RuIn2 (P4/mmm) / r2SCAN / V/N 21.1 Å^3/atom
monoclinic Hg2Cd2ZnTe5 (C2) / r2SCAN+rVV10 / V/N 33.2 Å^3/atom
GaGeTe (R-3m) / r2SCAN+rVV10 / V/N 27.8 Å^3/atom
YFe4Ge2 (P42/mnm), no spin / r2SCAN / V/N 13.7 Å^3/atom
tetragonal Li2MgH4 (P4122) / r2SCAN+rVV10 / V/N 9.7 Å^3/atom
LuSc3Mn4Si4 (Pm) / r2SCAN / V/N 16.9 Å^3/atom
tetragonal Ta3B2 (P4/mbm) / r2SCAN / V/N 12.6 Å^3/atom
monoclinic Fe2O(SO4)2 (C2/m) / r2SCAN+U / V/N 12.4 Å^3/atom
trigonal Sc3Sb2S (P-3m1) / r2SCAN / V/N 22.7 Å^3/atom
cubic iridium monosilicide (IrSi) (Pm-3m) / r2SCAN / V/N 13.3 Å^3/atom; vs experimental value: IrSi (Pnma): volume = 13.99 Å³/atom (diffraction)
monoclinic MnCrF5 (C2/c) / r2SCAN+U / V/N 12.9 Å^3/atom; vs experimental value: volume = 13.26 Å³/atom (diffraction)
hexagonal Sc2Fe3Al (P63/mmc) / r2SCAN / V/N 15.3 Å^3/atom
tetragonal CaIr2Ge2 (I4/mmm) / r2SCAN / V/N 17.9 Å^3/atom
anticotunnite dicesium selenide / r2SCAN / V/N 44.8 Å^3/atom
chalcopyrite MgSnAs2 (I-42d) / r2SCAN / V/N 27.6 Å^3/atom
CaIr3Si2 (Imma) / r2SCAN / V/N 16.1 Å^3/atom
half-Heusler HfNiSn (F-43m) / r2SCAN / V/N 18.6 Å^3/atom; vs experimental value: volume = 18.77 Å³/atom (diffraction)
cubic Ni4TiGeO8 (F-43m) / HSE06 / V/N 10.1 Å^3/atom
angelellite (Fe4O3(AsO4)2) / r2SCAN+U / V/N 11.2 Å^3/atom; vs experimental value: volume = 11.08 Å³/atom (diffraction)
monoclinic Li4Sr3Ge2N6 (C2/m) / r2SCAN / V/N 12.9 Å^3/atom; vs experimental value: volume = 12.94 Å³/atom (diffraction)
tetragonal Zn4BeS5 (I-4) / r2SCAN+rVV10 / V/N 18.2 Å^3/atom
orthorhombic AlHS (Pnnm) / r2SCAN+rVV10 / V/N 17.0 Å^3/atom
ZrAl3-type Pd3In (I4/mmm) / r2SCAN / V/N 16.0 Å^3/atom
cubic KSrCeSbO6 (F-43m) / r2SCAN / V/N 14.7 Å^3/atom